Computed values

| Compound | Symmetry | System | Functional | Remark | Mean atomic volume [Å³/atom] | experimental value |
|---|---|---|---|---|---|---|
| MgSnSTe | P4/mmm | at 2 GPa | DFT-PBEsol | - | 24.4 | - |
| BaSr3Zr4O12 | P-42m | (001)-plane biaxial strain: +1% | PET-OMAD-S (machine-learned potential) | - | 14.1 | - |
| HfZrCo2Au2Zn2 | P-4m2 | - | DFT-PBEsol | - | 15.4 | - |
| GaAl7As8 | Pmm2 | - | DFT-PBEsol | - | 22.9 | - |
| Li2HgSiS3Se | Cm | - | DFT (r2SCAN) | - | 21.4 | - |
| HfCo4Ge3 | I4/mmm | - | HSEsol | doubtful: it relaxed to a cell whose proportions differ from the given one's by over 8% | 12.5 | - |
| Sr2P2O5 | Immm | - | MACE-MPA-0 (machine-learned potential) | doubtful: it relaxed to a cell whose proportions differ from the given one's by over 8% | 19.7 | - |
| α-PbO2-type SnO2 | Pbcn | - | MACE-MPA-0 (machine-learned potential) | - | 12.3 | SnO2 (P42/mnm): volume 11.91 Å³/atom (diffraction) |
| TiMnO3-II | - | (0001)-plane biaxial strain: -2.4% | DFT-PBEsol | - | 10.2 | unstrained TiMnO3 (R-3): volume 10.89 Å³/atom (diffraction) |
| RuCo6Ni2 | Immm | - | MACE-MPA-0 (machine-learned potential) | - | 11.4 | - |
| NiAs-type zirconium monotelluride | - | - | OFR2 | - | 23.5 | volume 22.75 Å³/atom (diffraction) |
| GeI3 | R-3 | at a pressure of 2 GPa | MACE-MPA-0+D3(BJ) (machine-learned potential) | - | 35.2 | - |
| HfZrSi4C6 | Cm | (001)-plane biaxial strain: -1% | hybrid DFT (HSE06) | - | 11.9 | - |
| SrPbSSe | R3m | - | MACE-MPA-0 (machine-learned potential) | - | 29.2 | - |
| Mg2ZnO3 | I4/mmm | (100)-plane biaxial strain: -0.5% | rigid-ion Morse (force field) | - | 9.3 | - |
| Ti5Pb | Cmmm | - | MACE-MPA-0 (machine-learned potential) | doubtful: it relaxed to a cell whose proportions differ from the given one's by over 8% | 18.3 | - |